DFT results

Crystal	Symmetry	System	expt.	Method	Remark	Volume per atom [Å³ per atom]
Sr2Cu3InO7	Pmmm, orthorhombic	P = 4 GPa	-	GGA-PBE	-	12.3
Mo2C	Pbcn	+3% biaxial strain in the (001) plane	-	GGA-PBEsol	-	12.6
InGaNAs	R3m, rhombohedral	-	-	PET-OMat-S (machine-learned potential)	-	19.7
plumbous bromide (PbBr2)	Cmce, orthorhombic	-	PbBr2 (Pnma): volume = 30.32 Å³/atom (diffraction)	rev-vdW-DF2	doubtful: a label or description may not fit the structure that was computed	36.4